First-principles data

| compound | symmetry | system | functional | remark | result | lab value |
|---|---|---|---|---|---|---|
| β-AlLi5O4 | - | (0 1 0) surface, 6.4 Å thick film | PBEsol | - | ionisation energy 4.87 eV | - |
| SnHfSr2O6 | I4/m | - | LDA | - | calculated direct band gap 4.476 eV | - |
| Ag2KAsO4 | I-42m | (1 0 0) surface, 11.8 Å thick film | r2SCAN | - | calculated electronic band gap 1.00 eV | - |
| alpha-GeSe | Pnma | sheet, 4 layers | LDA | - | electron affinity 4.06 eV | GeSe (Pnma): electron affinity 4.27 eV (ionisation energy less the band gap) |
| InGaSb2 | P3m1 | (11-20) surface, 8.9 Å film | PBEsol | - | ionisation energy 4.80 eV | - |
| SnGeSi14 | Cm | - | r2SCAN | - | orientationally averaged effective hole mass (harmonic average) 0.224 m_0; ΔH_mix relative to GeSi7 (C2/m) and SnSi7 (C2/m) 3.077 meV per atom | - |
| Pt2Sn2Se7S | - | atomically thin sheet | HSE06@PBE | doubtful: the reference from which the result counts may be unsound | ionisation energy 5.82 eV | - |
| InNi2La2 | P4/mbm | - | PBEsol | - | lattice constant a 7.508 Å; c 3.824 Å; calculated density 7.857 g/cc; avg. NN distance r_NN 2.780 Å; smallest interatomic separation 2.568 Å | a = 7.645, c = 3.891 Å (tetragonal Mo2FeB2 type, single crystal, powder XRD) |
| Mo4Ta | Fmmm | (0 1 0) surface, 6.7 Å thick film | SevenNet-l3i5 (machine-learned potential) | - | surface energy 2.28 J/m² | - |
| AlCo | P-6m2 | (11-20) surface, 5.4 Å thick film | MEAM (force field) | - | surface energy 1.97 J/m² | - |
| In3P2Sb | Imm2 | - | r2SCAN+rVV10 | doubtful: the gap is so narrow that the bands may be crossed or inverted | calculated direct band gap 0.117 eV | - |
| Ta2O5 | C2/m | fluorine dopant on an oxygen site (site 2 of 3), 1 of 20 replaced | SCAN | doubtful: it includes the strain energy of another functional's geometry | substitution energy E_sub 1.37 eV | - |
| rock-salt CdO | - | (1 1 0) surface, 20.3 Å thick film | rSCAN | doubtful: it includes the strain energy of another functional's geometry | surface energy 1.49 J/m² | CdO (Fm-3m): mean surface energy 0.5 J/m² (rough surface enthalpy from heat of dissolution of powder, heat of solution calorimetry) |
| ferroelectric orthorhombic HfO2 | - | - | HSEsol | - | calculated largest energy gap near the Fermi level 5.969 eV; calculated energy gap between occupied and unoccupied states 5.969 eV | HfO2 (phase not stated): band gap 6.0 eV |
| FeCo2Si | Fm-3m | - | PBEsol | - | lattice constant a 5.566 Å; calculated density 7.774 g/cc; avg. NN distance r_NN 2.410 Å; smallest interatomic separation 2.410 Å | a = 5.64 Å (L2_1 Heusler, powder X-ray diffraction) |
| FeNi3B4 | Amm2 | - | SevenNet-l3i5 (machine-learned potential) | doubtful: it relaxed to a cell whose proportions differ from the given one's by over 8% | atomic volume 8.1 Å3/atom | - |
| InBi2SbTe6 | - | neutral tellurium vacancy (next to 1 Bi and 2 Sb) in a sheet, 20-atom simulation cell | PBE0@PBE | doubtful | calculated largest energy gap near the Fermi level 0.923 eV | - |
| D03 AlFe3 | - | (1 1 0) surface, 8.0 Å thick film | LDA | doubtful: it includes the strain energy of another functional's geometry | surface energy 2.86 J/m² | - |
| Nb2TaC3 | Immm | (0 1 0) surface, 8.9 Å thick film | PBEsol | - | avg. NN distance r_NN 2.125 Å; slab thickness d between the centres of the outermost atoms 6.750 Å; smallest interatomic separation 2.039 Å | - |
| ReFeTh2B8 | Amm2 | - | r2SCAN | - | average distance from Fe to its 11 nearest neighbors 2.414 Å | - |
| BiPd2Sb | P-6m2 | (11-20) surface, 8.4 Å thick film | r2SCAN+rVV10 | doubtful: it includes the strain energy of another functional's geometry | surface energy 0.95 J/m² | - |
| WNbSe3Te | P3m1 | phosphorus dopant on a selenium site (site 2 of 3), 1 of 12 replaced | PBE+D3(BJ) | - | lattice constant a 3.382 Å; c 13.01 Å; average bond length at the dopant site (3 nearest neighbors) 2.420 Å; relative variation of the volume per atom -0.554 % | - |
| NiPS | P213 | selenium dopant on a sulfur site, 1 of 8 replaced | PBE | - | near-Fermi-level density of states (DOS, window half-width ≈ 0.4 eV) 0.517 states/eV per atom | - |
| ordered ZnS0.75Se0.25 | P3m1 | (11-20) surface, 9.5 Å thick film | PBE+D3 | - | ionisation energy 5.88 eV | - |
| ordered In0.5Ga0.5N | R-3m | (11-20) surface, 6.3 Å thick film | r2SCAN | - | WF 4.76 eV | - |
| Zn2HgCdS4 | Cm | neutral sulfur vacancy (next to 3 Cd and 1 Zn), +1% biaxial (10-10) strain, 32-atom supercell, elemental reference states | PBEsol | - | formation energy E_f 2.52 eV | - |
| RhAsI | P3m1 | atomically thin sheet, 1-layer slab | PBE+D3(BJ) | - | near-Fermi-level density of states (DOS, window half-width ≈ 0.2 eV) 0.697 states/eV per atom | - |
| WC-type TaN | - | (11-20) surface, 5.9 Å thick film | PBE | - | avg. NN distance r_NN 2.117 Å; slab thickness d between the centres of the outermost atoms 4.207 Å; smallest interatomic separation 2.060 Å | - |
| WSnS2Se2 | P-6m2 | - | rVV10 | doubtful: the cell and its end members may not have kept one structure | ΔH_mix relative to WSSe (P-6m2) and SnSSe (P-6m2) 112.8 meV per atom | - |
| Nb2SrBaO6 | P4/mmm | - | PBEsol | - | near-Fermi-level density of states (DOS, window half-width ≈ 0.4 eV) 0.246 states/eV per atom | - |
| LuYF6 | P2/m | scandium dopant on an yttrium site, 1 of 4 replaced | PBEsol | - | calculated largest energy gap near the Fermi level 6.058 eV; calculated energy gap between occupied and unoccupied states 6.058 eV | - |
| CaH2GeO4 | I-42d | - | PBEsol | - | orientationally averaged effective hole mass (harmonic average) 2.567 m_0 | - |